monoclinic V₂₄Ti₈BC₈ (Pm), no spin by DFT-r2SCAN → cell volume per atom 11.9 Å³/atom
hexagonal Cs2NaFeF6 (R-3m) by r2SCAN+U → cell volume per atom 17.2 Å³/atom [experimental value: volume 17.39 Å³/atom (diffraction)]
orthorhombic Al₄La₃ (Immm) by DFT-r2SCAN → cell volume per atom 28.2 Å³/atom
cubic Ni₂₁Lu₂B₆ (Fm3̄m) by DFT-r2SCAN → cell volume per atom 10.1 Å³/atom
monoclinic SrSi₇N₁₀ (Pc) by r2SCAN+rVV10 → cell volume per atom 11.7 Å³/atom
tetragonal Mg₄BaSi₃ (P4/mmm) by r2SCAN+rVV10 → cell volume per atom 22.7 Å³/atom [experimental value: volume 22.90 Å³/atom (293 K, diffraction)]
BaSc2F8 (C2/m) by DFT-r2SCAN → cell volume per atom 12.3 Å³/atom
Zr36C (P-3m1), no spin by DFT-r2SCAN → cell volume per atom 23.1 Å³/atom
Li2CdGeS4 (Pmn21) by DFT-r2SCAN → cell volume per atom 21.3 Å³/atom [experimental value: volume 21.10 Å³/atom (296 K, diffraction)]
orthorhombic ZnAu₅Sc₆ (Cmmm) by DFT-r2SCAN → cell volume per atom 19.3 Å³/atom
SrSiF6 (R-3m) by r2SCAN+rVV10 → cell volume per atom 11.4 Å³/atom
Cr3Si-type OsNb₃ by DFT-r2SCAN → cell volume per atom 17.0 Å³/atom [experimental value: volume 16.93 Å³/atom (diffraction)]
triclinic Al₈Ga₇BAs₈P₈ (P1) by r2SCANh → cell volume per atom 20.8 Å³/atom
magnesite (magnesium carbonate) by DFT-r2SCAN → cell volume per atom 9.3 Å³/atom [experimental value: volume 9.29 Å³/atom (diffraction)]
hexagonal lanthanum magnesium hexaaluminate (LaMgAl₁₁O₁₉) (P6₃mc) by DFT-HSE06 → cell volume per atom 9.3 Å³/atom
trigonal Al₂Ru₃Ge (P3̄m1) by DFT-r2SCAN → cell volume per atom 13.3 Å³/atom
monoclinic Ta₁₁CrN₁₂ (C2) by DFT-r2SCAN → cell volume per atom 10.6 Å³/atom
tetragonal yttrium pyrogermanate by DFT-HSE06 → cell volume per atom 13.1 Å³/atom [experimental value: volume 13.02 Å³/atom (diffraction)]
ThHf5N6 (C2/m) by DFT-r2SCAN → cell volume per atom 12.5 Å³/atom
monoclinic MoSn₃Hg₄Ag₈Se₁₆ (Cm) by r2SCAN+rVV10 → cell volume per atom 27.3 Å³/atom
orthorhombic AuY₁₅Si₁₆ (Cmm2) by DFT-r2SCAN → cell volume per atom 21.6 Å³/atom
tetragonal Pd₇HfP₂ (I4/mmm) by DFT-r2SCAN → cell volume per atom 15.5 Å³/atom
orthorhombic Al₁₀Zr₄₀C₂₀N (Amm2), no spin by DFT-r2SCAN → cell volume per atom 16.6 Å³/atom
tetragonal ZnBa₂F₆ (I4/mmm) by DFT-r2SCAN → cell volume per atom 15.1 Å³/atom